Calculated properties

trigonal Mg2 Pd3 Sb1 [P-3m1, No. 164] | r²SCAN | calculated E_g (with SOC) 0.00 eV
orthorhombic Pt3 Si2 Y3 [Pnma, No. 62] | r²SCAN | calculated E_g (with SOC) 0.00 eV
Ba3CaSb2O6 [P-3m1] | r²SCAN | calculated E_g (with SOC) 0.00 eV
Tl4MgU3Te8 [R-3m] | r2SCAN+rVV10 | calculated E_g (with SOC) 0.00 eV
Y3Ir3Si [C2/m] | r²SCAN | calculated E_g (with SOC) 0.00 eV
monoclinic Bi1 Mn1 O3 [Cc, No. 9] | r2SCAN+U | calculated E_g (with SOC) 0.00 eV [measured: Bi1 Mn1 O3 (monoclinic distorted perovskite, C2/c): band gap = 0.9 eV (powder, soft X-ray emission and absorption)]
La2Ni4Sn3Ge [P-4m2] | r²SCAN | calculated E_g (with SOC) 0.00 eV
Ta3Mo2 [R-3m] | r²SCAN | calculated E_g (with SOC) 0.00 eV
CuMnOsO6 [P-31c] | r2SCAN+U | calculated E_g (with SOC) 0.00 eV
trigonal Au2 Sc1 Si2 Y1 [P3m1, No. 156] | HSE | calculated E_g (with SOC) 0.00 eV
triclinic Ba3 Bi1 O9 Pb2 [P-1, No. 2] | r²SCAN | calculated E_g (with SOC) 0.00 eV
monoclinic Bi2 Ni1 [C2/m, No. 12] | r²SCAN | calculated E_g (with SOC) 0.00 eV
monoclinic Au3 Ge1 P7 [P2_1/m, No. 11] | HSE | calculated E_g (with SOC) 0.00 eV
tetragonal Ge4 La2 Pt3 Si1 [P-4m2, No. 115] | r²SCAN | calculated E_g (with SOC) 0.00 eV
rhombohedral C5 W1 Zr4 [R-3m, No. 166] | r²SCAN | calculated E_g (with SOC) 0.00 eV
Sc4HfCo5 [P4/mmm] | r²SCAN | calculated E_g (with SOC) 0.00 eV
tetragonal Cu4 Pd1 Sb3 Sr2 [P-4m2, No. 115] | r²SCAN | calculated E_g (with SOC) 0.00 eV
orthorhombic Al4 Ir1 Pd2 [Cmmm, No. 65] | r²SCAN | calculated E_g (with SOC) 0.00 eV
rhombohedral Ag2 Au1 In1 La4 [R-3m, No. 166] | r²SCAN | calculated E_g (with SOC) 0.00 eV
tetragonal Hg1 Li1 P1 Pd4 [P4/mmm, No. 123] | HSE | calculated E_g (with SOC) 0.00 eV
tetragonal Ir3 Ni4 [I4/mmm, No. 139] | r²SCAN | calculated E_g (with SOC) 0.00 eV
tetragonal La5 Sr1 Te8 [I-4, No. 82] | r2SCAN+rVV10 | calculated E_g (with SOC) 0.00 eV
monoclinic As1 Bi2 Pt6 [C2/m, No. 12] | r²SCAN | calculated E_g (with SOC) 0.00 eV
orthorhombic Cr1 Cu1 S4 Tl2 [Fddd, No. 70] | r²SCAN | calculated E_g (with SOC) 0.00 eV